At the DFT-PBEsol level, Y2InN3 (No. 71) shows a calculated E_g (direct) of 1.505 eV.

At the DFT (LDA) level, 4H-Ge (P63/mmc) (remark: doubtful) shows a ΔE relative to P43212 of -95.73 meV atom⁻¹.

At the DFT-r2SCAN level, NbAl5 (No. 182) shows an atomic volume of 16 A^3/atom.

According to GW (G0W0 from PBE), WS2 (P63/mmc) (-1% biaxial strain in the (0001) plane) has a calculated energy gap of 1.3 eV. As measured, unstrained WS2 (P63/mmc) has a band gap of 1.35 eV (indirect, bulk).

At the MACE-MPA-0 (machine-learned potential) level, In2NAs (No. 31) (+2.4% biaxial strain in the (001) plane) (remark: without LO-TO splitting) shows a top zone-centre optical mode of 454 cm⁻¹.

At the DFT-PBE level, HfGeO4 (Cmmm) (+3% biaxial strain in the (001) plane) shows a calculated E_g (direct) of 1.339 eV.

According to SevenNet-l3i5 (machine-learned potential), cubic rubidium nickel fluoride has an atomic volume of 14 A^3/atom. Experimentally, RbNiF3 (P63/mmc) has a volume of 14.10 Å³/atom (diffraction).

At the LDA (VWN) level, HfWN2 (P-6m2) shows a density of states within about 0.2 eV of the Fermi energy of 0.179 states/eV per atom and an avg. Fermi velocity v_F of 2.717 10⁵ m/s.

According to DFT-PBE, rock-salt aluminum arsenide (No. 225) (-3% biaxial strain in the (001) plane) (remark: doubtful) has a strain energy E_s of 21.74 meV atom⁻¹.

At the DFT-PBEsol level, PbCaZrHfO6 (No. 216) shows a calculated energy gap of 3.0 eV.

At the PET-OMAD-S (machine-learned potential) level, HgZn (No. 187) shows a lowest q = 0 optical phonon frequency ν_opt (minus sign if imaginary) of 77.13 cm⁻¹.

At the DFT-PBEsol level, In3Al3P4As2 (No. 8) (on the lattice of In3Ga3P4As2) shows a calculated energy gap of 1.0 eV.

At the DFT-HSE06 level, NaLaHfTiO6 (F-43m) shows a calculated energy gap of 3.9 eV.

At the DFT-PBE level, VPt3Se8 (No. 10) (remark: doubtful: it includes the strain energy of another functional's geometry) shows a formation enthalpy of -0.4 eV atom⁻¹.

At the SevenNet-l3i5 (machine-learned potential) level, zinc(II) oxide (ZnO) (No. 136) (+2% uniaxial strain along [001], other dimensions held) shows a strain energy E_s of 3.311 meV atom⁻¹ and a uniaxial normal stress (compression negative) of 4.051 GPa.

At the SevenNet-0 (machine-learned potential) level, Ce2CuS4 (I4/mmm) (remark: without LO-TO splitting) shows a top zone-centre optical mode of 398 cm⁻¹.

According to r²SCAN+D3(BJ), AlB3As4 (C2/m) has an As-site bond distance averaged over the first neighbor shell of 2.100 Å.

At the DFT (LDA) level, indium(III) antimonide (InSb) (No. 129) shows a formation enthalpy of 0.1 eV atom⁻¹. As measured, InSb (F-43m) has a formation enthalpy of -30.5 kJ/mol.

At the DFT (LDA) level, Na3ClI2 (No. 164) shows a formation enthalpy of -1.9 eV atom⁻¹.

At the WC level, tetragonal lead titanium oxide (No. 99) (-0.75% biaxial strain in the (100) plane) shows a lowest q = 0 optical phonon frequency ν_opt (minus sign if imaginary) of 41.16 cm⁻¹.

At the LAK level, FePbGeTaO6 (No. 216) (remark: doubtful: it includes the strain energy of another functional's geometry) shows a formation enthalpy of -1.9 eV atom⁻¹.

According to DFT-PBE, AuCoAs2 (No. 164) (-1.5% biaxial strain in the (10-10) plane) has an atomic volume of 17 A^3/atom.

At the DFT-r2SCAN level, cobalt aluminide (CoAl) (No. 166) shows a total magnetic moment per atom of 0.7 μB per atom.

According to DFT (LDA), AgBiO2 (Pmc21) (remark: doubtful: it relaxed to a cell whose proportions differ from the given one's by over 8%) has a formation enthalpy of -0.7 eV atom⁻¹.

At the DFT-PBEsol level, SiGe7 (P3m1) shows a bulk modulus K of 71 GPa.

According to DFT (LDA), Sr3Fe2O5Br2 (No. 139) has a total magnetic moment per atom of 0.6 μB per atom.

At the DFT-PBEsol level, an ultrathin sheet of NbWS4 shows a unit-cell edge length a of 3.231 Å, a b of 5.611 Å, an average nearest-neighbour interatomic distance of 2.411 Å, a vertical height h between the lowest and highest atoms of 3.131 Å, a shortest Nb–neighbor distance in the first coordination shell of 2.437 Å and a maximum first-shell Nb–neighbour separation r_max of 2.461 Å.

According to DFT (LDA), LuOCl (P4/nmm) has a calculated E_g (direct) of 4.926 eV.

At the DFT-PBEsol level, Na2Nb3S6 (R32) (+2% uniaxial strain along [0001]) (remark: doubtful) shows a density of states within about 0.4 eV of the Fermi energy of 0.304 states/eV per atom.

According to rigid-ion Morse (force field), TiGeO4 (No. 65) (at 5 GPa) has an atomic volume of 10 A^3/atom.

At the PET-MAD-S 1.6 (machine-learned potential) level, Pb3Si (No. 160) (remark: without LO-TO splitting) shows a top zone-centre optical mode of 285 cm⁻¹.

At the DFT (LDA) level, ZrHf4Nb3N8 (No. 160) (at 10 GPa) shows a unit-cell edge length a of 3.105 Å, a unit-cell edge length c of 60.76 Å, a ρ of 11.74 g cm⁻³, an average nearest-neighbour interatomic distance of 2.184 Å and a Hf-site bond length averaged over the 6 nearest neighbours of 2.190 Å.